When the rubidium silver carbide Rb₂AgC₃ [#160] is calculated with a fit to the RPA's screening (on r2SCAN's bands), the inverse range of the screening is 1.15 Å⁻¹.

We ran r2SCAN on Fe2OCl4 [C2/m] and found that its density is 2.37 g/cm³ and its cohesive energy is 3.66 eV/atom.

When HfFeH8 [I-4m2] is calculated with PBE, the density is 6.31 g/cm³ and the cohesive energy is 3.03 eV/atom.

We ran r2SCAN on Mn2ZnGe [I4/mmm] and found that its volume is 14 Å³/atom.

When the chromium nickel phosphide Cr₂NiP [#82] is calculated with r2SCAN, the largest atomic moment is 2.86 μB, the magnetisation is 0.00 T and the size of the spin polarisation at Fermi level is 0.0 %.

When the indium titanium chloride In₂TiCl₆ [#225] is calculated with PBE, the volume is 28 Å³/atom.

We ran PBE on tin monosulfide [#129] and found that its volume is 27 Å³/atom. Experimentally, SnS (Pnma) has a volume of 24.19 Å³/atom (diffraction).

We ran r2SCAN on the barium calcium technetium oxide BaCaTc₂O₆ [#63] and found that its formation energy is -2.4 eV/atom.

We ran PBEsol with Hubbard-I f levels on La₃SmAl₂ intermetallic [#11] and found that its calculated gap in the Hubbard-I limit, where it is zero or a 4f level sets it is 0.0 eV.

When the potassium sodium niobium oxide KNa₂NbO₄ [#121] is calculated with r2SCAN, the density is 3.14 g/cm³, the energy above competing phases is 16 meV/atom and the cohesive energy is 5.00 eV/atom.

When Hg₄SeS₃ [#6] is calculated with r2SCAN+D4, the density is 7.90 g/cm³ and the energy above competing phases is 30 meV/atom.

We ran r2SCAN on post-perovskite alumina and found that its net magnetic moment is 0.0 μB/atom.